With mBJ, we obtain for GaSi2VO8 (space group I-4m2, No. 119) a hole mass (harmonic mean over directions) of 2.096 m_e.
With PBEsol, we obtain for TiGeSi (space group F222, No. 22) (+3% uniaxial strain along [100], other dimensions held) a density of states within about 0.2 eV of the Fermi level of 0.356 states/eV per atom, an energy relative to the unstrained cell of 9.939 meV/atom and a uniaxial stress, positive in tension of 7.711 GPa.
Calculations on Mg2Hg4Se3Te3 (space group P3m1) with PBEsol yield a density of 6.552 g/cm³, a mean distance to the nearest neighbour of 2.678 Å, a lattice constant a of 4.451 Å, a lattice constant c of 21.72 Å and a mean distance from the Hg site to its 4 nearest neighbours of 2.740 Å.
With PBE+D3, we obtain for a 2D sheet of CdMgCl4 (on the lattice of MgZnCl4) a calculated smallest direct gap of 4.522 eV.
Calculations on Hg2AsF (space group R3m, No. 160) with PBEsol yield a volume of 24 Å³/atom.
Calculations on Ti2PbCaO6 (space group P4mm, No. 99) (at 5 GPa) with PBE yield a static dielectric constant of 166. When Ca0.50Pb0.50TiO3 (alloy) is measured, the static permittivity is 525 (298 K, approximate, ~80 nm thick polycrystalline film).
Calculations on a 2D sheet of cerium tritelluride with LDA (remark: doubtful) yield a density of states within about 0.2 eV of the Fermi level of 1.540 states/eV per atom and a spin polarisation near the Fermi level of 79.24 %.
With PBE, we obtain for Al3Ga2InSb6 (space group P31m, No. 157) (remark: without LO-TO splitting) a highest zone-center phonon of 301 cm-1.
With GFN1-xTB (tight binding), we obtain for monoclinic gallium oxide (+1.5% biaxial strain in the (001) plane) a volume of 11 Å³/atom. In the lab, unstrained Ga2O3 (C2/m) shows a volume of 10.44 Å³/atom (273 K, diffraction).
With PET-OMat-S (machine-learned potential), we obtain for VNb3C2N2 (space group Cm, No. 8) a formation energy of -0.7 eV/atom.
With SevenNet-0 (machine-learned potential), we obtain for InScN2 (space group C2/m, No. 12) a volume of 12 Å³/atom.
With PET-OMAD-S (machine-learned potential), we obtain for BaSrAl8 (space group C2/m) a shear modulus (Hill average) of 20.66 GPa, a Young's modulus (Hill average) of 54.58 GPa, a Poisson's ratio (Hill average) of 0.321, a longitudinal speed of sound in a polycrystal of 4.889 km/s, a transverse speed of sound in a polycrystal of 2.512 km/s and an elastic Debye temperature of 297.3 K.